Calculations on a thin (11-20)-oriented layer of BaGeAs (about 9 Å thick) with DFT (PBEsol) yield a unit-cell edge length a of 4.654 angstrom, a lattice constant b of 7.937 angstrom, an average nearest-neighbour interatomic distance of 2.784 angstrom and an out-of-plane distance between the outermost atoms of 6.764 angstrom. Calculations on the (100) surface of Cs2RbMnO4 (Imm2) (6.3 Å film) with HISS yield an IP of 4.95 eV. With rMS-RPBEl, we obtain for the (010) surface of Ti<sub>2</sub>TaMo<sub>6</sub> (C2/m, #12) (6.6 Å film) a WF of 4.60 eV. Calculations on a Cl atom occupying a S lattice site (site 2 of 2) in a sheet of NiCuS<sub>4</sub> (1 in 24) with HSE12 yield a density of electronic states g(E) within roughly 0.4 eV on either side of the Fermi level of 0.225 states/eV per atom. With DFT (PBEsol), we obtain for a Zn atom occupying a Ni lattice site (site 2 of 3) in Mn<sub>2</sub>Fe<sub>4</sub>Co<sub>3</sub>Ni<sub>3</sub> (Pm, #6) (1 in 12) (remark: doubtful) a density of electronic states g(E) within roughly 0.4 eV on either side of the Fermi level of 1.248 states/eV per atom, a spin polarisation in the vicinity of the Fermi level of 2.45 %, a total magnetic moment per cell of 47.23 μ_B and a highest spin moment of any atom of 2.458 μ_B. Calculations on a Cd atom occupying an In lattice site in a sheet of In<sub>2</sub>Si<sub>2</sub>P<sub>3</sub>Br<sub>3</sub> (16.7% Cd) with r2SCAN meta-GGA yield an out-of-plane distance between the outermost atoms of 4.103 angstrom, an average distance from the dopant site to its 3 nearest neighbors of 2.497 angstrom and a relative change in area per atom of -0.349 %. With DFT-LDA, we obtain for the (110) surface of Sc<sub>4</sub>TiIr<sub>5</sub> (P4/mmm, #123) (4.4 Å film) a WF of 3.87 eV. Calculations on LaZnPO (P4/nmm, #129) with MACE-MPA-0 (machine-learned potential) yield a formation enthalpy of -1.97 eV per atom. Calculations on the (001) surface of Mg<sub>6</sub>Pt<sub>5</sub>Ag (P2/m, #10) (6.8 Å film) with r²SCAN+D3(BJ) yield a WF of 4.26 eV. Calculations on a neutral Sn-on-Sb antisite defect in a sheet of SnBiSbTe<sub>4</sub> (28-atom cell) with HISS (remark: doubtful: the k-mesh, or the interpolation on it, may be too coarse) yield a calculated gap between the highest occupied and lowest unoccupied levels of 0.034 eV. Calculations on the (11-20) surface of CsRbPtC<sub>2</sub> (P3m1, #156) (11.0 Å film) with MACE-MPA-0 (machine-learned potential) yield a specific surface energy of 0.28 J m⁻². Calculations on the (010) surface of TiPd (P21/m) (9.0 Å film) with HSE06 hybrid DFT (remark: doubtful: it includes the strain energy of another functional's geometry) yield a specific surface energy of 1.92 J m⁻². Calculations on a Ga atom occupying a Ge lattice site in BaRh<sub>3</sub>Ge<sub>2</sub> (Imma, #74) (1 in 12) with HSE06 hybrid DFT yield a substitutional energy of 0.26 eV. With HSE06 hybrid DFT, we obtain for the (11-20) surface of MgYCuP<sub>2</sub> (P3m1, #156) (16.0 Å film) an IP of 4.25 eV. Calculations on a Bi atom occupying a Co lattice site in Li<sub>2</sub>CoSnS<sub>4</sub> (Pc, #7) (1 in 4) with r2SCAN meta-GGA yield a total magnetic moment per cell of 8 μ_B and a highest spin moment of any atom of 2.384 μ_B. Calculations on a Ta atom occupying an Y lattice site (next to 12 Cu, 1 Ga and 3 Y) in Y<sub>3</sub>Cu<sub>8</sub>Ga (Cm, #8) (1 in 9) with rev-vdW-DF2 yield a density of electronic states g(E) within roughly 0.4 eV on either side of the Fermi level of 0.583 states/eV per atom. With r²SCAN+SOC, we obtain for a Rh atom occupying a Nb lattice site in CuAu-type NbIr (25% Rh) a density of electronic states g(E) within roughly 0.4 eV on either side of the Fermi level of 0.553 states/eV per atom. With HISS+SOC, we obtain for the (11-20) surface of Hf<sub>2</sub>CN<sub>4</sub> (P-3m1, #164) (8.8 Å film) a calculated minimum direct energy gap of 3.621 eV. Calculations on the (11-20) surface of CaLaPd<sub>2</sub>As<sub>2</sub> (P-3m1, #164) (6.4 Å film) with HSE06 hybrid DFT yield a WF of 4.23 eV. In the lab, undoped GaSe (R3m) shows a band gap of 2.1 eV (Photoluminescence). Calculations on a Te atom occupying a Se lattice site (site 2 of 2) in 3R-GaSe (1 in 14) with HSE06+D3(BJ) yield a calculated maximum bandgap in the neighbourhood of the Fermi energy of 1.795 eV and a calculated gap between the highest occupied and lowest unoccupied levels of 1.795 eV. Calculations on Al5As3Sb2 (R3m) with HSE06 hybrid DFT yield a calculated minimum direct energy gap of 1.329 eV. In the lab, BaCrO4 (Pnma) shows a volume of 15.38 Å³/atom (diffraction). With r2SCAN meta-GGA, we obtain for BaCrO<sub>4</sub> (Cmcm, #63) an average volume per atom of 18.0 Å³ per atom. Calculations on a neutral Al-site vacancy (next to 8 Al and 4 W) in W<sub>2</sub>RhAl<sub>5</sub> (P4/mmm, #123) (32-atom cell) with MS-PBEl yield a density of electronic states g(E) within roughly 0.4 eV on either side of the Fermi level of 0.664 states/eV per atom. With SG4, we obtain for Ca<sub>6</sub>ZnAl (I4/mmm, #139) (remark: doubtful: it includes the strain energy of another functional's geometry) a formation enthalpy of -0.09 eV per atom.